Computed values

Formula & Space group & System & Method & Calculated E$_{gap}$ [eV] & expt. \\
\hline
C & Fd-3m & (111) surface, 8.2 Å film, hydrogen-capped & hybrid DFT (HSE06) & 3.54 & bulk C (diamond, Fd-3m): band gap 5.6 eV (0 K) \\
trigonal ordered InAs$_{0.5}$Sb$_{0.5}$ & P3m1, #156 & - & hybrid DFT (HSE06) & 0.00 & InAs0.5Sb0.5 (alloy, zinc blende, F-43m): band gap 0.11 eV (film, 5 K, magneto-infrared transmission) \\
orthorhombic CaCdSbI & Pmm2, #25 & - & PBE0@PBE & 2.35 & - \\
ordered Sn$_{0.5}$Ge$_{0.5}$Se & - & two-dimensional crystal & HSE06@PBE & 1.47 & - \\
Sn$_{5}$GeSi$_{6}$P$_{12}$ & - & two-dimensional crystal & PBE0@PBE & 2.73 & - \\
monoclinic TiNbCu$_{2}$ & P2/m, #10 & (100) facet, 4.8 Å thick layer & DFT (LDA) & 0.00 & - \\
Bi2Sb2STe5 & P1 & - & PBE0 & 1.06 & - \\
trigonal MgZn$_{2}$S$_{2}$Se & P3m1, #156 & (11-20) facet, 7.8 Å thick layer & PBE0@PBE & 4.31 & - \\
rhombohedral GaBAsSb & R3m, #160 & (11-20) facet, 7.7 Å thick layer & HSE06@PBE & 1.15 & - \\
orthorhombic Ga$_{2}$AlAs$_{3}$ & Imm2, #44 & (010) facet, 6.0 Å thick layer & HSE06@PBE & 0.82 & - \\
wurtzite silicon carbide & - & - & DFT (PBE) & 2.30 & band gap 3.2 eV (2H) \\
orthorhombic hafnium oxide & Pca2$_{1}$, #29 & (100) facet, 10.4 Å thick layer & PW91 & 4.18 & bulk HfO2 (phase not stated): band gap 5.8 eV \\
orthorhombic CoNiCu & Imm2, #44 & - & DFT (r2SCAN) & 0.00 & - \\
RuNi & P4/mmm & - & PW91 & 0.00 & - \\
trigonal GeSi$_{2}$ & P3m1, #156 & - & DFT (LDA) & 0.48 & - \\
rhombohedral Li$_{16}$Nb$_{2}$P$_{8}$O & R-3, #148 & - & DFT (PBEsol) & 1.78 & - \\